## Au1 O8 Rb1 S2 (P-1)
mBEEF results
cell volume per atom: 15.2 Å3/atom
experimental value: volume = 14.54 Å³/atom (diffraction)

## ordered Cs<sub>0.5</sub>K<sub>0.5</sub>Br<sub>0.5</sub>I<sub>0.5</sub> (R3m), +2% [0001] uniaxial strain
MS2 results
strain energy: 0.584 meV atom⁻¹
uniaxial stress σ (positive in tension): 0.217 GPa

## Al1 Nb3 Ru4 (Cmmm)
DFT (PBEsol) results
cell volume per atom: 14.9 Å3/atom

## Pb1 Si1 Ti10 (C2/m)
r2SCAN+SOC results
near-Fermi-level density of states (DOS, window half-width ≈ 0.4 eV): 1.129 states/eV per atom
mixing enthalpy with respect to Cmmm Ti<sub>5</sub>Si and Cmmm Ti<sub>5</sub>Pb: 24.46 meV atom⁻¹

## As1 Bi1 Lu4 P1 Sb1 (P2/m)
DFT (r2SCAN) results
mean bond length between the Lu site and its 6 nearest neighbours: 2.933 Å

## Lu3GeSe2 (Immm)
DFT (PBEsol) results
cell volume per atom: 22.0 Å3/atom

## As1 Ga1 (P6<sub>3</sub>/mmc)
WC results
near-Fermi-level density of states (DOS, window half-width ≈ 0.2 eV): 0.428 states/eV per atom

## Al5 Ir2 Rh3 (P4/mmm)
DFT (r2SCAN) results
unit-cell parameter a: 2.984 Å
unit-cell parameter c: 14.92 Å
volumetric mass density: 10.35 g/cm^3
mean distance to the closest neighbouring atom: 2.580 Å

## LaAg2Al3 (P6/mmm)
vdW-DF-C09 results
near-Fermi-level density of states (DOS, window half-width ≈ 0.2 eV): 0.307 states/eV per atom

## Al1 In1 N1 Sb1 (P3m1)
r2SCAN+SOC results
calculated bandgap: 0.00 eV

## L10 TiIr
DFT (LDA) results
calculated bandgap: 0.00 eV
experimental value: TiIr (phase not stated): band gap = 0 eV (a metal, no gap)

## ordered Hf<sub>0.5</sub>Ti<sub>1.5</sub>SiC<sub>3</sub> (P3m1), -0.75% isotropic strain within the (0001) plane
DFT (r2SCAN) results
unit-cell parameter a: 3.261 Å
unit-cell parameter c: 16.27 Å
volumetric mass density: 4.989 g/cm^3
mean distance to the closest neighbouring atom: 1.968 Å
distance from hafnium to the closest atom in its first coordination shell: 2.084 Å
longest Hf bond length in the first coordination shell: 2.206 Å